compound	space group	case	theory	remark	result	observed
AlAs₂Ga	P3m1	-	r2SCAN0	-	calculated lowest direct bandgap 2.471 eV	-
Ba₂GeO₆Si	P2₁	-	WC	-	hole effective mass m_h* harmonically averaged over directions 4.591 m₀	-
antiperovskite Co₄N	-	biaxially strained by +0.8% in the (001) plane	r2SCAN meta-GGA	-	electronic density of states near the Fermi level (within about 0.2 eV) 0.971 states/eV per atom; spin polarization near E_F -79.95 %; maximum site-projected spin moment 2.103 Bohr magnetons; total energy per atom referenced to zero strain 1.829 meV per atom; average in-plane stress (σ_xx + σ_yy)/2 (tensile > 0) 3.616 GPa	Co4N (Pm-3m): ordered moment = 1.43 μB (film, for Co, 300 K, XMCD)
Au₉LiPt₂	P3̄m1	-	HSE06 hybrid DFT	-	calculated band-gap energy 0.00 eV	-
SrAu2Al3	P6/mmm	-	r2SCAN meta-GGA	-	ρλ along the c-axis 13.59 10⁻¹⁶ Ω m²	-
BeCdSe₅Zn₃	Imm2	-	DFT (PBEsol)	-	shear sound speed (polycrystalline) 2.276 km/s; Debye temperature from elastic constants 269.6 K	-
TiNb2AlC3	R3m	-	HSE06 hybrid DFT	doubtful: it includes the strain energy of another functional's geometry	ΔH_f -0.42 eV per atom	-
GaHfScZn	F4̄3m	-	PET-OMAD-S (machine-learned potential)	-	softest optical mode frequency at q = 0 (negative if unstable) 147.5 cm⁻¹	-